At the rev-vdW-DF2 level, a two-dimensional crystal of gamma-GaSe (space group R3m) (3L) (remark: doubtful) shows an E_vac − E_VBM of 5.54 eV. Experiment gives GaSe (phase not stated) an ionisation energy of 5.4 eV.

According to TPSS, the (001) surface of titanium oxide (TiO₂) (space group Pnma) (13.5 Å thick) has an E_vac − E_VBM of 6.59 eV. Measurements on TiO2 (P42/mnm) find an ionisation energy of 7.36 eV (single crystal, (001) face, photoelectron spectroscopy).

According to LDA, the (112̄0) surface of Al₂PAs (space group R3m) (6.0 Å thick) has an E_vac − E_VBM of 5.63 eV.

At the r2SCAN level, the (100) surface of magnesium zinc sulfide (MgZn₄S₅) (space group Imm2) (3.8 Å thick) shows an E_vac − E_VBM of 6.46 eV.

At the PBE level, the (101̄0) surface of wurtzite SiC (H-passivated thin film, t = 5.3 Å) shows an E_vac − E_VBM of 5.07 eV.

At the r2SCAN level, the (010) surface of Ta2O5 (space group Cmmm) (6.4 Å film) shows an E_vac − E_VBM of 5.85 eV.

According to PBEsol+D3(BJ), a sheet of α-SnO (space group P4/nmm) (2 layers) has an E_vac − E_VBM of 4.44 eV. As measured, SnO (P4/nmm) has an ionisation energy of 4.65 eV (film, p-type, measured in air, photoelectron spectroscopy in air).

According to LDA, the (001) surface of tetragonal ZnF₂ (4.7 Å thick) has an E_vac − E_VBM of 7.74 eV.

According to HSE06@PBE, the (112̄0) surface of AlBP₂ (space group P3m1) (3.5 Å thick) has an E_vac − E_VBM of 6.01 eV.

At the HSE03 level, the (111) surface of antifluorite Li₂S (16.5 Å thick) shows an E_vac − E_VBM of 5.22 eV.

At the PBEsol+D3 level, the (10-10) surface of wurtzite InAs (space group P63mc) (7.4 Å film) shows an E_vac − E_VBM of 4.88 eV. Experimentally, InAs (F-43m) has an ionisation energy of 5.42 eV.

According to HSE06, the (11-20) surface of BaAgBi (space group P63/mmc) (9.8 Å film) has an E_vac − E_VBM of 3.80 eV.